At the DSH level, Ba2ZnO3 (space group Immm) (+2% uniaxial strain along [100]) shows a calculated band-gap energy of 3.16 eV.
According to PBEsol, rhombohedral C7 Hf1 Nb3 Ta3 (space group R3m) has a calculated band-gap energy of 0.00 eV.
At the sX-LDA level, tetragonal Br5 Cs2 Hf1 I1 (space group I4mm) ((110)-plane biaxial strain: -1%) shows a calculated band-gap energy of 3.24 eV.
At the HSEsol level, CdSe2 (space group Fm-3m) shows a calculated band-gap energy of 0.00 eV.
At the r2SCAN level, tetragonal Mo4 Pd1 Pt5 (space group P4/mmm) shows a calculated band-gap energy of 0.00 eV.
According to HSE06, SnPb4Se4Te (space group R3m) has a calculated band-gap energy of 0.62 eV. Experimentally, SnPb4Se4Te (alloy, Fm-3m) has a band gap of 0.14 eV (300 K, handbook value).
According to HSE06, monoclinic Ag3 Se4 Zr1 (space group Pc) has a calculated band-gap energy of 0.00 eV.
According to PBEsol, Cd4ZnHgTe6 (space group P1) has a calculated band-gap energy of 0.44 eV.
According to DD-PBE0, trigonal Cd1 Cl6 Cs1 Y1 (space group P312) has a calculated band-gap energy of 7.45 eV.
According to MS2, trigonal Ba1 Cu2 Ga2 Y1 (space group P3̄m1) (+2.4% [11̄00] uniaxial strain) has a calculated band-gap energy of 0.00 eV.
At the r2SCAN+D3(BJ) level, C10H5Cl2NO2 (space group P-1) (at 3 GPa) shows a calculated band-gap energy of 2.73 eV.
According to LDA, 1T-PdSe₂ (space group P3̄m1) (+1.2% [0001] uniaxial strain) has a calculated band-gap energy of 0.00 eV. In experiments on unstrained PdSe2 (layered pentagonal, Pbca), the band gap is 0.49 eV (300 K, photoconductor spectral response).